Computed values

Measurements on YTaO4 (P2/c) find an optical gap of 5.1 eV (at an unstated temperature, from absorption and luminescence, on a powder). Calculations on M'-yttrium tantalate (space group P2/c) with HSE06 yield a theoretical VBM–CBM gap of 5.75 eV.
When RuO2 (Pa-3) is measured, a = 4.859 Å (time-of-flight neutron powder diffraction). With vdW-DF2, we obtain for pyrite-type ruthenium dioxide a unit cell dimension a of 4.985 angstrom.
In the lab, LiGaSe2 (Pna21) shows a band gap of 3.66 eV (at 80 K, from the optical absorption edge, on a single crystal). Calculations on lithium gallium selenide (space group Pna21) (on the r2SCAN structure) with r2SCAN with independent particles and HSE06's gap, where absorption reaches 1 per μm yield a theoretical optical energy gap of 3.28 eV.
Experiment gives TiH2 (Fm-3m) a volume of 7.42 Å³/atom (diffraction). Calculations on cubic titanium hydride with r2SCAN+D4 yield a volume per atom of 7.0 Å³ per atom.
When LiCoO2 (R-3m) is measured, the bulk modulus is 149.2 GPa. With rev-vdW-DF2, we obtain for layered lithium cobalt oxide (space group R-3m) a bulk elastic modulus of 154 GPa.
In experiments on ZrC (Fm-3m), the C44 is 159.3 GPa (cubic, single crystal, 298 K). Calculations on rocksalt zirconium carbide with vdW-DF3-opt2 yield a C33 of 488 GPa, a C44 of 153 GPa and a C66 of 153 GPa.
In the lab, GeO2 (P42/mnm) shows a shear modulus of 150 GPa (tetragonal, isotropic average), a Young's modulus of 378 GPa (tetragonal), a Poisson's ratio of 0.256 (rutile, 293 K, Hill average of single-crystal elastic constants, ultrasonic pulse), a C11 of 337.2 GPa (single crystal, ultrasonics), a C12 of 188.2 GPa (rutile structure, 298 K) and a C13 of 187.4 GPa (single crystal, ultrasonics). Calculations on rutile germanium dioxide with rev-vdW-DF2 yield a modulus of elasticity in shear (isotropic) of 127 GPa, an E_iso of 318 GPa, a ν_iso of 0.257, a C11 of 275 GPa, a C12 of 167 GPa and a C13 of 157 GPa.
Experiment gives LuSi (Cmcm) a = 4.15, c = 3.75 Å (on the paper's own axes). Calculations on LuSi (space group Cmcm) with RPBE yield a unit cell dimension a of 4.188 angstrom, a lattice parameter b of 10.363 angstrom and a unit-cell parameter c of 3.787 angstrom.